crystal; space group; system; experiment; method; remark; result
rhombohedral gallium sulfide (GaS); R-3m; -; GaS (P63/mmc): formation enthalpy -209.2 kJ/mol (298.15 K); PET-OMat-S (machine-learned potential); doubtful: it includes the strain energy of another functional's geometry; formation enthalpy -0.63 eV per atom
WGeSi; I4mm; -; -; PET-OMat-S (machine-learned potential); -; lowest optical phonon frequency at Γ (imaginary shown as negative) 173.3 cm-1
LiNbO3; Pna21; +2.4% biaxial strain in the (001) plane; unstrained LiNbO3 (R3c): optical gap 3.79 eV; HSE06@PBE; -; theoretical VBM–CBM gap 4.68 eV
WC-type VC; -; biaxial ε∥ = -1%, (0001) plane; -; MACE-MPA-0 (machine-learned potential); -; lowest optical phonon frequency at Γ (imaginary shown as negative) 489.2 cm-1
orthorhombic cesium mercury telluride (Cs2HgTe2); Pbam; -; -; PBEsol; doubtful; hole effective mass (harmonic mean over directions) 1.851 m0
rhombohedral manganese cobalt silver oxide (Mn4Co3AgO12); R-3; -; -; r2SCAN; -; max. atomic spin moment ms 3.440 μB
hexagonal SbNbSe2Te2; P-6m2; -; -; PBE+D3(BJ); -; theoretical VBM–CBM gap 0.00 eV
monoclinic Ti2V2WMo intermetallic; C2/m; -; -; r2SCAN; -; D(E) averaged from about 0.2 eV below to about 0.2 eV above EF 1.157 states/eV per atom
monoclinic calcium strontium oxide (CaSrO4); C2/m; -; -; HSE06@PBE; -; theoretical VBM–CBM gap 5.22 eV
CuAu-I GaAlAs2; -; biaxial ε∥ = +3%, (110) plane; -; PBEsol; -; "E(ε) − E(0) 12.76 meV/atom; average in-plane stress (tensile positive) 2.968 GPa"
Ta2WPtSi4; Pm; -; -; PBE; -; formation enthalpy -0.21 eV per atom
trigonal Ge2Si; P3m1; -; -; LDA; -; "elastic stiffness coefficient c33 178.6 GPa; elastic stiffness coefficient c44 53.96 GPa; isotropic Poisson ratio (VRH) 0.207; calculated Vickers hardness (empirical relation) 9.005 GPa; polycrystalline longitudinal elastic wave velocity vl 5.939 km s⁻¹; transverse sound velocity vt of the polycrystalline aggregate 3.612 km s⁻¹"
orthorhombic indium gallium telluride (InGaTe2); I222; -; -; PET-OMat-S (machine-learned potential); -; cell volume per atom 31.3 Å³ per atom
AuPdSnBi; P3m1; on the lattice of AuCuSnBi; -; PBE; -; theoretical VBM–CBM gap 0.00 eV
SnC; P-6m2; -; -; HSE06@PBE; -; theoretical VBM–CBM gap 1.01 eV
rhombohedral lutetium aluminum oxide (LuAlO3); R3m; biaxial ε∥ = -3%, (0001) plane; unstrained LuAlO3 (perovskite, Pnma): density 8.34 g/cm³ (single crystal); PBE; -; "lattice parameter along the a axis 3.281 angstrom; length of lattice vector c 18.23 angstrom; density 7.324 g cm⁻³; mean nearest-neighbour distance 1.953 angstrom; d_min(O–first shell) 1.888 angstrom; lattice strain perpendicular to the (0001) planes 3.020 %"
cubic barium titanium tin oxide (BaTi2SnO6); Fm-3m; -; -; RPBE; -; theoretical smallest direct gap 1.617 eV
α-TiNBr; Pmmn; -; -; LDA (VWN); -; theoretical VBM–CBM gap 0.50 eV
tetragonal gallium aluminum phosphide (Ga2AlP3); I-4m2; -; -; PBEsol; -; "transverse sound velocity vt of the polycrystalline aggregate 3.766 km s⁻¹; elastic Debye temperature θD 457.0 K"
manganese iron bromide (MnFeBr4); -; sheet, +2% in-plane uniaxial strain perpendicular to the shortest lattice vector; -; RPBE; -; WF 4.86 eV
tetragonal In2CdSiO6; P4/mmm; at 4 GPa; -; MACE-MPA-0 (machine-learned potential); -; cell volume per atom 11.9 Å³ per atom
NbP; I41md; -; highest zone-centre phonon 389.2 cm⁻¹ (non-centrosymmetric body-centred tetragonal (NbAs type), single crystal, 300 K, polarized micro-Raman); optB88-vdW; without LO-TO splitting; highest Γ-point phonon frequency 385 cm-1
In2AlGaSe6; Cm; -; -; MACE-MPA-0+D3(BJ) (machine-learned potential); -; formation enthalpy -0.59 eV per atom
monoclinic Sn4S2TeSe; Pm; biaxial ε∥ = -1.2%, (001) plane; -; optB88-vdW; -; hole effective mass (harmonic mean over directions) 0.571 m0
monoclinic zinc mercury selenide (Zn3HgSe4); Pm; -; -; PBEsol; -; "density 6.210 g cm⁻³; mean nearest-neighbour distance 2.461 angstrom; lattice parameter along the a axis 6.677 angstrom; cell parameter along the b axis 4.048 angstrom; length of lattice vector c 7.049 angstrom; conventional unit cell angle β 90.05 deg"
monoclinic RhCoAl2 intermetallic; C2/m; -; -; PBE; not the ground state; "D(E) averaged from about 0.2 eV below to about 0.2 eV above EF 0.748 states/eV per atom; Fermi-surface average of vF 3.726 10⁵ m/s; spin polarization near the Fermi level -10.13 %; max. atomic spin moment ms 0.663 μB"
orthorhombic niobium tungsten molybdenum sulfide (NbW2MoS8); Pmm2; -; -; GFN1-xTB (tight binding); -; "D(E) averaged from about 0.4 eV below to about 0.4 eV above EF 0.329 states/eV per atom; GH 27.06 GPa; Hill Young's modulus EH 70.17 GPa; isotropic Poisson ratio (VRH) 0.297"
orthorhombic RuRhCo6 intermetallic; Pmm2; -; -; PBEsol; -; "lattice parameter along the a axis 2.550 angstrom; cell parameter along the b axis 7.989 angstrom; length of lattice vector c 4.415 angstrom; density 10.29 g cm⁻³; mean nearest-neighbour distance 2.447 angstrom; d_min(Ru–first shell) 2.534 angstrom"
paraelectric Nb2Bi2PbO9; -; at 16 GPa; Nb2Bi2PbO9 (Cmc21): optical gap 2.88 eV (at an unstated temperature, by diffuse reflectance, on a powder); PBE+D3(BJ); -; theoretical VBM–CBM gap 1.34 eV
hexagonal hafnium zirconium nitride (HfZrN2); P-6m2; under uniaxial strain of -1.6% in the [1-100] direction; -; PBEsol; -; "lattice parameter along the a axis 3.108 angstrom; length of lattice vector c 5.429 angstrom; density 10.78 g cm⁻³; mean nearest-neighbour distance 2.234 angstrom; d_min(N–first shell) 2.227 angstrom; d_max from N to its first coordination shell 2.278 angstrom"
B2 ScRu; Pm-3m; at 4 GPa; -; PBEsol; without LO-TO splitting; highest Γ-point phonon frequency 230 cm-1
trigonal AlGaNAs; P3m1; biaxial ε∥ = -2.4%, (0001) plane; -; RPBE; -; D(E) averaged from about 0.2 eV below to about 0.2 eV above EF 0.153 states/eV per atom